Computed values

Calculations on monoclinic Pb2Ge5Si5 in Pm with MACE-MPA-0 (machine-learned potential) yield an atomic volume of 24.8 Å3/atom.
With DFT-PBEsol, we obtain for Ba2N in R-3m (remark: doubtful) a formation enthalpy of -0.53 eV per atom.
Calculations on B20 NiSi in P213 with PET-OMat-S (machine-learned potential) yield an atomic volume of 11.4 Å3/atom. When NiSi (Pnma) is measured, the volume is 12.15 Å³/atom (diffraction).
With DFT-PBEsol, we obtain for K2TaCl6 in Fm-3m (+3% uniaxial strain along [110]) an atomic volume of 26.0 Å3/atom. Measurements on unstrained K2TaCl6 (Fm-3m) find a volume of 27.72 Å³/atom (293 K, diffraction).
Calculations on monoclinic Sn3S4Se2 in Cm (-2.25% biaxial strain parallel to (001)) with HSE06@PBE yield a calculated lowest direct band-gap energy E_dir of 1.614 eV.
Calculations on FePtNi6 in P4/mmm (+1.12% shear strain between [100] and [001]) with DFT-r2SCAN yield a density of states N(E) averaged over approximately EF ± 0.2 eV of 0.965 states/eV per atom, a spin polarization P close to the Fermi level of -66.99 % and a maximum site-projected spin moment of 3.103 μ_B.
Calculations on tetragonal GaCuAg2 in P4/mmm (under an applied pressure of 16 GPa) with DFT-PBE yield a calculated energy gap of 0.00 eV.
With DFT-PBE, we obtain for orthorhombic RuMoN2 in Pnnm a formation enthalpy of 0.12 eV per atom.
Calculations on fcc Ti with revPBE yield an atomic volume of 17.8 Å3/atom. Experiment gives Ti (P63/mmc) a volume of 17.64 Å³/atom (diffraction).
Calculations on hexagonal AlCuCo2 in P-6m2 (fixed Co2AgAl cell) with DFT-PBE (remark: doubtful) yield a magnetization M of 0.69 μB per atom.
With DFT-r2SCAN, we obtain for orthorhombic NbTaSiGe in Pmm2 (under an applied pressure of 3 GPa) a density of states N(E) averaged over approximately EF ± 0.2 eV of 0.333 states/eV per atom.
Calculations on tetragonal Mo3Ag in P4/mmm with DFT-PBEsol yield a formation enthalpy of 0.42 eV per atom.
With SevenNet-0 (machine-learned potential), we obtain for orthorhombic NiCoHf3Si3 in Amm2 (+1.6% biaxial strain parallel to (001)) an elastic strain energy of 3.573 meV atom⁻¹ and an average in-plane stress (tensile positive) of 2.313 GPa.
With DFT-PBE, we obtain for orthorhombic Cd3MgF8 in Immm (fixed MgMn3F8 cell) a mean nearest-neighbour distance of 2.018 Å and an average of the 6 shortest interatomic distances from the Cd site of 2.175 Å.
Calculations on hexagonal MoHfN2 in P-6m2 (under an applied pressure of 9 GPa) with DFT-PBEsol yield a calculated energy gap of 0.00 eV.
Calculations on tetragonal Ni3Co4Fe7 in P4/mmm (under an applied pressure of 16 GPa) with DFT-PBE yield a calculated energy gap of 0.00 eV.